HSE06 with independent particles, at long wavelengths run on C₁₆RuSi₁₅ in Cm, no. 8, wavelength: 450 finished: n(0) (HSE06, IPA) = 2.66, long-wavelength birefringence in the independent-particle approximation with HSE06 bands = 0.021
HSE06 with independent particles, at long wavelengths run on zirconium molybdate (ZrMo₂O₈) in C2/m, no. 12, wavelength: 589 finished: n(0) (HSE06, IPA) = 1.97, long-wavelength birefringence in the independent-particle approximation with HSE06 bands = 0.058
HSE06 with independent particles, at long wavelengths run on ilmenite-type CuVO3 in R-3, wavelength: 480 finished: n(0) (HSE06, IPA) = 3.32, long-wavelength birefringence in the independent-particle approximation with HSE06 bands = 0.275
HSE06 with independent particles, at long wavelengths run on rosiaite (lead metaantimonate), wavelength: 254 finished: n(0) (HSE06, IPA) = 1.94, long-wavelength birefringence in the independent-particle approximation with HSE06 bands = 0.007 [expt.: refractive index 2.092 (at 589 nm, in the basal plane, immersion in Cargille liquids)]
HSE06 with independent particles, at long wavelengths run on BiCdO3 in R3, wavelength: 450 finished: n(0) (HSE06, IPA) = 2.28, long-wavelength birefringence in the independent-particle approximation with HSE06 bands = 0.139